We ran optB88-vdW on BiSbSe2Te (R3m) and found that its bulk modulus is 35 GPa. In the lab, BiSbSe2Te (alloy, R-3m) shows a bulk modulus of 46.5 GPa (high-pressure X-ray diffraction).
We ran PBEsol on diamond-cubic Ge (Fd-3m) and found that its bulk modulus is 68 GPa. In the lab, it shows a bulk modulus of 74.9 GPa (298 K).
We ran PET-OMAD-S (machine-learned potential) on TaWC (P3m1) (on the lattice of HfWC) and found that its bulk modulus is 206 GPa.
We ran rigid-ion Morse (force field) on ilmenite zinc metastannate and found that its bulk modulus is 149 GPa.
We ran PET-OMat-S (machine-learned potential) on Ca2In3As3 (P4mm) and found that its bulk modulus is 32 GPa.
When Ga3AlN4 (P3m1) is calculated with GFN1-xTB (tight binding), the bulk modulus is 98 GPa.
When CrTiN2 (P4/mmm) is calculated with PET-OMat-S (machine-learned potential), the bulk modulus is 214 GPa.
We ran MACE-MPA-0 (machine-learned potential) on YMnBi2 (I4/mmm) and found that its bulk modulus is 57 GPa.
We ran MACE-MPA-0 (machine-learned potential) on Nb2S5 (I4/mmm) and found that its bulk modulus is 49 GPa.
When A-type yttrium oxide (P-3m1) is calculated with PBEsol, the bulk modulus is 151 GPa. When Y2O3 (Ia-3) is measured, the bulk modulus is 146 GPa (powder, equation of state).
We ran SevenNet-0+D3(BJ) (machine-learned potential) on YSc4GaN6 (Cm) and found that its bulk modulus is 210 GPa.
When Ba2FeNbO6 (barium iron niobate) (Fm-3m) is calculated with PBEsol, the bulk modulus is 150 GPa.